According to DFT-PBEsol, Ta-site In (InTa) in wolframite-type ScTaO$_{4}$ (substitution level 1/8) has a ΔE$_{sub}$ of 9.45 eV.

At the r2SCAN+D3(BJ) level, Bi2Sb4S3Te6 in Cm shows an enthalpy of formation of -0.22 eV per atom.

According to MACE-MPA-0 (machine-learned potential), the (010) surface of Cs2Tl3Cl5 in C2/m (9.1 Å film) has a surface formation energy of 0.13 J/m^2.

At the DFT-r2SCAN level, ZrO$_{2}$ in #12 shows a V/N of 14.9 Å³ per atom. When ZrO2 (P21/c) is measured, the volume is 11.73 Å³/atom (298 K, diffraction).

At the DFT-PBEsol level, In substituting for Si in Cu2HgSiS2Se2 in Fmm2 (1 in 4) shows a ΔE$_{sub}$ of 0.53 eV.

At the DFT-HSE06 level, Te-site N (NTe) (site 2 of 2) in mitrofanovite Pt$_{3}$Te$_{4}$ in #166 (substitution level 1/16) shows a density of states within about 0.4 eV of the Fermi energy of 0.264 states/eV per atom.

At the r2SCAN+SOC level, a (1 1 0)-oriented BaSr$_{4}$Zn surface in #123 (t$_{film}$ = 8.5 Å) shows a WF of 2.55 eV.

At the DFT-r2SCAN level, a selenium atom occupying a bromine lattice site (SeBr) (2-fold site) in RbLaTl2Br6 in R3 (16.7% Se-doped) shows a net spin magnetization integrated over the cell of 1 μB and a maximum atom-resolved spin moment of 0.401 μB.

According to DFT-PBEsol, Ru-site Cu (CuRu) in marcasite-type RuN$_{2}$ (substitution level 1/8) has a ΔE$_{sub}$ of 0.97 eV.

According to PET-MAD-S 1.6 (machine-learned potential), a (10-11)-oriented La$_{2}$Pd$_{6}$In surface in #164 (t$_{film}$ = 11.6 Å) has a surface formation energy of 1.13 J/m^2.

At the DFT-HSE06 level, Ta-site Co (CoTa) in Ta$_{2}$Si in #140 (substitution level 1/16) shows a density of states within about 0.4 eV of the Fermi energy of 0.433 states/eV per atom.

At the DFT-PBEsol level, a slab model of the (001) surface of V$_{4}$Pd$_{5}$ (thickness: approx. 7 Å) shows a calculated band gap of 0.00 eV.

At the DFT-r2SCAN level, Si-site Sn (SnSi) (site 4 of 5) in Ge$_{2}$Si$_{5}$C in #8 (substitution level 1/30) shows a density of states within about 0.4 eV of the Fermi energy of 0.057 states/eV per atom.

At the DFT-HSE06 level, MnCu3Te4 in P-43m shows a maximum atom-resolved spin moment of 4.057 μB.

According to HSE12s, Zr$_{2}$CoS$_{4}$ in #8 has a calculated band gap of 0.00 eV.

According to DFT-PBEsol, Hg$_{2}$Zn$_{5}$Cd$_{3}$S$_{2}$Te$_{8}$ in #1 has an enthalpy of formation of -0.38 eV per atom.

According to LDA+SOC, a (0 1 0)-oriented Ti$_{5}$Ge surface in #65 (t$_{film}$ = 12.7 Å) has a calculated band gap of 0.00 eV.

At the rev-vdW-DF2 level, a (1 1 0)-oriented CaMg$_{2}$Ir surface in #63 (t$_{film}$ = 11.7 Å) (remark: doubtful: it includes the strain energy of another functional's geometry) shows a surface formation energy of 1.14 J/m^2.

At the DFT-r2SCAN level, a (1 1 0)-oriented Li$_{2}$CaI$_{4}$ surface in #12 (t$_{film}$ = 8.6 Å) shows a VBM depth below vacuum of 6.75 eV.

At the PET-MAD-S 1.6 (machine-learned potential) level, a (0001)-oriented Cu$_{3}$Sn surface in #194 (t$_{film}$ = 8.5 Å) shows a surface formation energy of 1.08 J/m^2.

At the DFT-r2SCAN level, the (111) surface of AuCu3-type YSn3 in Pm-3m (5.4 Å film) shows an avg. NN distance r$_{NN}$ of 3.198 Å, an extent of the slab's atomic coordinates along the surface normal of 2.815 Å and a shortest interatomic distance of 3.168 Å.

According to DFT (LDA), BaAl$_{2}$S$_{4}$ in #97 has a conduction-band effective mass of 0.52 m0.

At the TASK level, a (11-20) film of KPtF6 (about 7 Å thick, with Cl for the outermost F) (remark: doubtful: the average over energy may be far from the value at the Fermi level itself, and can even change the other way) shows a density of states within about 0.2 eV of the Fermi energy of 0.698 states/eV per atom.

According to SCAN+rVV10, the (100) surface of BaZnIn3 in I4mm (4.7 Å film) has a calculated band gap of 0.00 eV.